Calculated properties

DFT (PBE) gives HfVO4 in #65 (remark: doubtful) a N(E) within ~0.4 eV of E_F of 0.418 states/eV per atom and a spin polarization near the Fermi level of 99.29 %.
DFT (PBEsol) gives a LuNiP(110) slab in #216 (film thickness 6.1 Å) an E_vac − E_F of 3.72 eV.
DFT (PBEsol) gives a LaMnAs(100) slab in #129 (film thickness 8.0 Å) a ⟨d_NN⟩ of 2.521 Å, a slab thickness d between the centres of the outermost atoms of 6.237 Å and a min. internuclear distance of 2.346 Å.
rev-vdW-DF2 gives the Ga_{As}^{×} defect (next to 4 In) in In2Ga2As3Sb in #156 (32-atom supercell) a theoretical energy separation between the highest filled and lowest empty states of 0.000 eV.
PET-OMat-S (machine-learned potential) gives CaY2TeSe3 in Pm an E_form of -1.82 eV atom⁻¹.
r2SCAN meta-GGA predicts that the Au_{Rh} defect in C16 Zr2Rh (1 out of 8) has a substitution energy of 0.44 eV.
DFT (PBEsol) predicts that the V_{B}^{×} defect (5-fold site) in MoFe2B4 in #71 (35-atom supercell) has an avg. 1NN radial relaxation around the defect (+ outward, − inward) of -0.047 Å and a largest displacement magnitude among host-lattice atoms of 0.081 Å.
DFT (PBE) predicts that a (110) film of RuNiAl2 (approx. thickness 10 Å, Si instead of the outermost Al) has a N(E) within ~0.2 eV of E_F of 0.325 states/eV per atom.
In the lab, NaCl (Fm-3m) shows a surface energy of 0.3 J/m² (in air, splitting). WC predicts that the (110) face of halite (NaCl) (film thickness 14.1 Å) (remark: doubtful: it includes the strain energy of another functional's geometry) has a surface energy γ of 0.33 J/m².
PET-OMat-S (machine-learned potential) predicts that Fe4CoPt2Ni in #38 has an E_form of -0.13 eV atom⁻¹.
r2SCAN+D4 predicts that the H_{i}^{×} defect in Al4N3P in #215 (64-atom supercell) has a theoretical energy separation between the highest filled and lowest empty states of 0.000 eV.
PET-OMAD-S (machine-learned potential) gives the (11-20) surface of LaYO3 in P-3m1 (7.6 Å film) a surface energy γ of 1.06 J/m².
DFT-LDA predicts that a TiVO4(100) slab in #65 (film thickness 9.6 Å) has an E_vac − E_F of 6.07 eV.
WC predicts that an In5P3As2(100) slab in #119 (film thickness 6.4 Å) has an ionization energy of 4.95 eV.
DFT (PBE) predicts that CoSnO3 in R3c (remark: not the ground state; doubtful: the average over energy may be far from the value at the Fermi level itself, and can even change the other way) has a N(E) within ~0.4 eV of E_F of 0.338 states/eV per atom and a spin polarization near the Fermi level of -91.01 %.
SCAN predicts that a ZrGe2SiO8(010) slab in #65 (film thickness 9.6 Å) has an ionization energy of 7.18 eV.
DFT (PBEsol) gives the Si_{Ge} defect in MnP-type PdGe (doped with 25% silicon) a N(E) within ~0.4 eV of E_F of 0.289 states/eV per atom.
DFT (PBEsol) gives Ga2AsN in #115 a volume per atom of 16.4 Å3/atom.
DFT-LDA gives LaScH4 in #166 a N(E) within ~0.4 eV of E_F of 0.300 states/eV per atom.
r2SCAN meta-GGA gives the Ge_{Ta}^{×} defect (10-fold site) in Ta3Ge2Si4 in #5 (27-atom supercell) a N(E) within ~0.4 eV of E_F of 0.306 states/eV per atom.
DFT (PBE) gives a Ru2Sb2TeS(001) slab in #4 (film thickness 12.0 Å) a surface energy γ of 1.41 J/m².
Experimentally, Ba2ZnN2 (I4/mmm) has a volume of 22.51 Å³/atom (diffraction). MACE-MPA-0 (machine-learned potential) predicts that Ba2ZnN2 in #139 has a volume per atom of 22.9 Å3/atom.
DFT-LDA predicts that the Pb_{Ga} defect in K2NaGaAs2 in #15 (1 out of 4) (remark: doubtful) has a net spin magnetization integrated over the cell of 0.071 Bohr magnetons and a maximum site-projected spin moment of 0.013 Bohr magnetons.
DFT-LDA predicts that a (010) film of WGeSi (about 8 Å thick ({001} on the underlying tetragonal axes), with Pt for the outermost Ge) has a N(E) within ~0.2 eV of E_F of 0.682 states/eV per atom.